DFT results

formula & space group & functional & volume [Å^3/atom] & measured \\
\hline
η-Zn$_3$Zr$_3$O & - & r²SCAN+rVV10 & 15.6 & - \\
La2SnAs & Cmcm & r2SCAN meta-GGA & 31.2 & - \\
La5ZnI4 & I4/m & r²SCAN+rVV10 & 33.2 & - \\
Ba$_2$Na$_3$Si$_2$ & Cmmm & r2SCAN meta-GGA & 36.2 & - \\
Pt$_2$LuB & P6$_2$22 & r2SCAN meta-GGA & 15.8 & - \\
Al$_4$LuLa & F$\bar{4}$3m & r²SCAN+rVV10 & 20.7 & - \\
TiAl$_4$O$_8$ & C2/m & r2SCAN meta-GGA & 10.2 & - \\
In$_8$MgLa$_2$ & P4/mmm & r2SCAN meta-GGA & 27.0 & - \\
CoBe2 & Cmcm & r2SCAN meta-GGA & 8.3 & - \\
A15 V3Au & Pm-3n & r2SCAN meta-GGA & 14.6 & V3Au (Pm-3m): volume 15.57 Å³/atom (diffraction) \\
Cr23C6-type Co$_{21}$Mo$_2$B$_6$ & - & r2SCAN meta-GGA & 9.7 & - \\
IrNd$_6$O$_{12}$ & R$\bar{3}$ & r2SCAN meta-GGA & 15.2 & - \\
beta-Ta$_2$H & - & r2SCAN meta-GGA & 12.9 & - \\
ordered GaSb$_{0.5}$As$_{0.5}$ & I$\bar{4}$2d & HSE06+D3 & 24.7 & - \\
KLa5Te8 & I-4 & HSE06 hybrid DFT & 33.0 & - \\
NaCl-type CeTe & - & r2SCAN meta-GGA & 33.5 & volume 31.95 Å³/atom (diffraction) \\
Hf$_2$CS MAX phase & P6$_3$/mmc & r2SCAN meta-GGA & 14.8 & - \\
Co$_2$SrAs$_2$ & I4/mmm & r2SCAN meta-GGA & 18.2 & - \\
In$_4$Pt$_2$Ac & Pnma & DFT (PBEsol) & 22.3 & - \\
Sc$_2$N & Fd$\bar{3}$m & r²SCAN+rVV10 & 15.8 & - \\
Li$_2$BaMgP$_2$O$_8$ & P$\bar{3}$ & r2SCAN meta-GGA & 11.1 & - \\
BaN$_6$ & P2$_1$/m & HSE06 hybrid DFT & 16.5 & - \\
Nb$_5$Ti$_2$ & C2/m & r2SCAN meta-GGA & 17.7 & - \\
RbLaSiC$_4$N$_8$ & I$\bar{4}$ & r²SCAN+rVV10 & 16.0 & - \\
CsSn$_2$As$_3$O$_{12}$ & R$\bar{3}$c & HSE06 hybrid DFT & 15.5 & - \\
AlV$_5$C$_2$ & Immm & r2SCAN meta-GGA & 11.4 & - \\
FeMoO4 & P-1, #2 & r2SCAN meta-GGA & 13.3 & - \\
Ga$_2$Rh & Fm$\bar{3}$m & r2SCAN meta-GGA & 16.6 & - \\
RbNaCrO4 & P31c & r2SCAN meta-GGA & 18.5 & - \\
InCdSbSe & R3m & HSE06+D3 & 30.7 & - \\
HgO & I4/mmm & r2SCAN meta-GGA & 14.3 & HgO (Imm2): volume 16.13 Å³/atom (diffraction) \\
AlCo$_2$Na$_3$O$_6$ & C2/m & r²SCAN+U & 9.3 & - \\